{"formula": "Cu2O", "sg": "Pn-3m", "xc": "rigid-ion Morse (force field)", "average volume per atom [Å^3/atom]": 13.0, "measured": "volume = 12.96 Å³/atom (diffraction)"}
{"formula": "InAl2P3", "sg": "P3m1", "case": "Sn_Al (site 1 of 2), 1 of 8 replaced", "xc": "DFT (PBE)", "remark": "doubtful: it includes the strain energy of another functional's geometry", "substitutional energy [eV]": 1.90}
{"formula": "tetragonal perovskite BaPbO3(100) surface", "case": "slab thickness = 9.0 Å", "xc": "PBE+D3", "remark": "doubtful: it includes the strain energy of another functional's geometry", "E_surf [J/m²]": 1.00}
{"formula": "InN(11-20) surface", "case": "slab thickness = 5.3 Å", "xc": "rSCAN", "remark": "doubtful: it includes the strain energy of another functional's geometry", "E_surf [J/m²]": 1.58}
{"formula": "SnSi4C5", "sg": "Cm", "case": "V_Si^0 (site 4 of 4), pure-element reservoirs, 30-atom supercell", "xc": "SevenNet-l3i5 (machine-learned potential)", "E_form [eV]": 7.04}
{"formula": "Al2Ni(11-20) surface", "sg": "P-3m1", "case": "slab thickness = 8.3 Å", "xc": "DFT (PBE)", "E_surf [J/m²]": 1.41}
{"formula": "Lu4SeS3", "sg": "Pm-3m", "xc": "DFT (PBE)", "D_calc [g/cc]": 8.968, "mean nearest-neighbour (NN) spacing [Å]": 2.726, "lattice constant a [Å]": 5.452, "avg. distance from S to its 6 NNs [Å]": 2.726, "avg. distance from Se to its 6 NNs [Å]": 2.726}
{"formula": "MnFePdSi", "case": "(110) film, about 8 Å thick, with Cr for the outermost Fe", "xc": "r2SCAN meta-GGA", "work function [eV]": 4.45}
{"formula": "GeSb2Te4", "case": "Ga_Ge in a sheet, 1 of 4 replaced", "xc": "DFT (PBEsol)", "work function [eV]": 4.71}
{"formula": "SnSb2Te4", "sg": "R-3m", "case": "sheet, 2 layers", "xc": "DFT-LDA", "electron affinity χ [eV]": 4.51}
{"formula": "PdPtGe", "sg": "P1", "xc": "r2SCAN meta-GGA", "density of states within about 0.4 eV of the Fermi energy [states/eV per atom]": 0.215}
{"formula": "IrPt(010) surface", "sg": "Pmmn", "case": "slab thickness = 7.7 Å", "xc": "DFT (PBE)", "calculated electronic band gap [eV]": 0.00}
{"formula": "TiTaNi4", "sg": "F-43m", "case": "V_Ti^0, 24-atom supercell", "xc": "DFT (PBE)", "mean radial shift ⟨Δr⟩ of the defect's first neighbours (negative if inward) [Å]": -0.051, "max. displacement of host atoms [Å]": 0.325}
{"formula": "RuNi(10-10) surface", "sg": "R-3m", "case": "slab thickness = 4.5 Å", "xc": "DFT (PBE)", "density of states within about 0.2 eV of the Fermi energy [states/eV per atom]": 1.911}
{"formula": "211 MAX phase Zr2AlC", "case": "V_C^0, 32-atom supercell", "xc": "LAK", "density of states within about 0.4 eV of the Fermi energy [states/eV per atom]": 0.381}
{"formula": "Sr2PH", "sg": "P3m1", "case": "Ba_Sr (6-fold site), 1 of 18 replaced", "xc": "MACE-MPA-0 (machine-learned potential)", "substitutional energy [eV]": -0.03}